[r2SCAN] LiHf₅ in P-62m, #189: enthalpy of formation = 0.20 eV atom⁻¹
[PBE] 2H-WSe₂ in P6₃/mmc, #194, ε_biax = +0.75% in the (0001) plane: calculated bandgap energy = 0.96 eV; vs expt.: WSe2 (P63/mmc): band gap = 1.2 eV (n-type)
[rev-vdW-DF2] ordered GeS₀.₅Se₀.₅, 2D slab, biaxial strain ε∥ = +1%: E_vac − E_CBM = 3.53 eV
[PBE] Pb₃HfTi₂O₉ in P4/mmm, #123: min. optical phonon freq. at Γ (imag. as negative) = -229.0 cm⁻¹
[r2SCAN+D3(BJ)] hexagonal BaBr2 in P-62m: volume per atom = 33.9 Å³/atom; vs expt.: BaBr2 (Pnma): volume = 33.90 Å³/atom (diffraction)
[r2SCAN] TlIn₃SbBi₃ in Amm2, #38, ε_biax = +1.5% in the (001) plane: E_strained − E_unstrained = 1.603 meV/atom, mean in-plane normal stress in the tension-positive convention = 0.677 GPa
[LDA (VWN)] Ta₃Mo₃N₄ in P4mm, #99: average DOS within approximately ±0.2 eV of the Fermi level = 0.338 states/eV per atom
[PBE] ordered Zr₀.₅Ti₀.₅Si in P-6m2, #187: average DOS within approximately ±0.2 eV of the Fermi level = 0.227 states/eV per atom
[GFN1-xTB (tight binding)] PbGe₁₁ in P3m1, #156: volume per atom = 25.5 Å³/atom
[PBE+D3(BJ)] ordered In₀.₅Ga₀.₅Se in R3m, #160: volume per atom = 26.7 Å³/atom
[PET-OMat-S+D3(BJ) (machine-learned potential)] alpha-quartz SiO2 in P3121: min. optical phonon freq. at Γ (imag. as negative) = 125.2 cm⁻¹
[PET-OMat-S (machine-learned potential)] Mg₂Mn₂N in P4/mmm, #123, +0.5% strain applied along the [100] axis (remark: not the ground state): volume per atom = 14.2 Å³/atom
[PBE] TiCoSi in P-62m, #189, -1% strain applied along the [1-100] axis: average DOS within approximately ±0.2 eV of the Fermi level = 0.734 states/eV per atom, E_strained − E_unstrained = 1.007 meV/atom, applied uniaxial stress (σ > 0 for tension) = -2.421 GPa
[PBE] MnFeGaAs in P2₁, #4, ε_biax = +1.5% in the (010) plane: calculated bandgap energy = 0.00 eV
[PET-OMat-S (machine-learned potential)] PdAuSn₂ in P-3m1, #164, +0.75% strain applied along the [0001] axis: volume per atom = 22.2 Å³/atom
[r2SCAN] chalcopyrite LiInS2 in I-42d: electron effective mass m* = 0.33 mₑ
[LDA] Ti2NiSi6 in Immm: average DOS within approximately ±0.2 eV of the Fermi level = 0.605 states/eV per atom
[r2SCAN] NiCu₂Ag in P4/mmm, #123: volume per atom = 12.6 Å³/atom
[LDA] CuAl₃ in C2/m, #12, -1.2% strain applied along the [100] axis: average DOS within approximately ±0.2 eV of the Fermi level = 0.338 states/eV per atom
[rev-vdW-DF2] Si₅C₃ in Pm, #6, +1% strain applied along the [100] axis: volume per atom = 12.9 Å³/atom
[rev-vdW-DF2] PbTiCSe in R3m, #160, ε_biax = -0.75% in the (0001) plane: E_strained − E_unstrained = 0.740 meV/atom, mean in-plane normal stress in the tension-positive convention = -0.586 GPa
[PBEsol] TiNbRu₂ in P4/mmm, #123, -1.5% strain applied along the [110] axis: average transverse strain = 0.539 %
[PBEsol] PbSi3C4 in Amm2, Pm order: total energy with respect to the Amm2-ordered phase = 0.000 meV/atom
[PET-MAD-S 1.6 (machine-learned potential)] Mo₄Ag in Fmmm, #69, +3% strain applied along the [010] axis: E_strained − E_unstrained = 8.904 meV/atom, applied uniaxial stress (σ > 0 for tension) = 6.017 GPa
[PBEsol] rock-salt YAs: average DOS within approximately ±0.2 eV of the Fermi level = 0.117 states/eV per atom, Drude ħω_p (rms average over x, y and z) = 2.553 eV, product of resistivity and electron mean free path, averaged over directions = 55.46 10⁻¹⁶ Ω m²
[PET-OMat-S (machine-learned potential)] ScAg₂ in I4/mmm, #139, +0.5% strain applied along the [110] axis: E_strained − E_unstrained = 0.173 meV/atom, applied uniaxial stress (σ > 0 for tension) = 0.623 GPa
[PET-OMat-S+D3(BJ) (machine-learned potential)] NaCl-type NaBr, ε_biax = +1.2% in the (001) plane (remark: without LO-TO splitting): ω_max(Γ) = 153 cm⁻¹; vs expt.: NaBr (Fm-3m): highest zone-centre phonon = 135 cm⁻¹ (film, far-infrared transmission)
[LDA] Sn3Si2C3 in P3m1: enthalpy of formation = 0.41 eV atom⁻¹
[PBE] ScCu₂InO₄ in P-3m1, #164, +1% strain applied along the [1-100] axis (remark: doubtful): directionally averaged hole effective mass (harmonic mean) = 2.813 mₑ
[SCAN] Hf₂PtNiSi₂ in P2₁/m, #11: calculated bandgap energy = 0.00 eV
[PBEsol] Y₂AuCuSb₄ in P-4m2, #115, ε_biax = +2% in the (001) plane: average DOS within approximately ±0.2 eV of the Fermi level = 0.319 states/eV per atom, E_strained − E_unstrained = 5.620 meV/atom, mean in-plane normal stress in the tension-positive convention = 2.061 GPa
[SevenNet-l3i5 (machine-learned potential)] NbAg in Cmme, #67: volume per atom = 18.1 Å³/atom